First-principles data

* CdMn₃Se₄ (space group P3m1), under biaxial strain of +2.4% in the (0001) plane, other dimensions fixed: PBE mean NN distance 2.608 Å, min. Se–1NN distance 2.578 Å, longest Se–X distance (X = first-shell neighbor) 2.720 Å
* AuIn₄Pt (space group R3̄m), (0001)-plane biaxial strain: +0.75%: PBE density of states within about 0.2 eV of the Fermi energy 0.347 states/eV per atom, strain energy per atom 0.748 meV/atom, avg. in-plane stress (+ = tension) 0.698 GPa
* Sb2STe2 (space group R3m), +1% biaxial strain in the (0001) plane: PBE+D3(BJ) minimum optical phonon frequency ω_min at the Γ point (imaginary modes negative) 50.62 cm-1
* ordered Sc₀.₈In₀.₂N (space group R3̄m), (0001)-plane biaxial strain: +1.6%: PBEsol a-axis lattice constant 3.245 Å, lattice parameter c 38.49 Å, D_calc 5.174 g/cm3, mean NN distance 2.259 Å, min. Sc–1NN distance 2.237 Å, longest Sc–X distance (X = first-shell neighbor) 2.269 Å
* BeZnSeTe (space group P3m1), +3% biaxial strain in the (0001) plane, other dimensions held: PBEsol electron effective mass 0.21 m_e
* CoFe₂Pt (space group Pmm2): PBEsol cell volume per atom 12.2 Å³/atom
* BaO₆PbSn₂ (space group P4/mmm): PBE (remark: without LO-TO splitting) highest Γ-point phonon frequency 681 cm-1
* I₂Li₄Se₂Sr (space group P4/mmm): PET-OMAD-S (machine-learned potential) elastic modulus C44 7.87 GPa
* CrN₂Nb (space group R3̄m): MACE-MPA-0 (machine-learned potential) modulus of rigidity (Hill average) 82.28 GPa, Young's modulus E in the Hill approximation 224.5 GPa, elastic modulus C11 384.7 GPa, elastic modulus C12 212.7 GPa, elastic modulus C13 223.0 GPa, elastic modulus C33 397.4 GPa
* MnP-type platinum monogermanide (space group Pnma): LDA (remark: doubtful: it includes the strain energy of another functional's geometry) formation energy from the elements -0.50 eV/atom; vs measured: formation enthalpy -90.79 kJ/mol (direct synthesis calorimetry)
* anatase-type zirconium(IV) oxide (space group I4₁/amd): HSE06 calculated band gap 5.58 eV; vs measured: ZrO2 (phase not stated): band gap 5.68 eV
* gallium monotelluride, ultrathin sheet: rSCAN calculated band gap 1.85 eV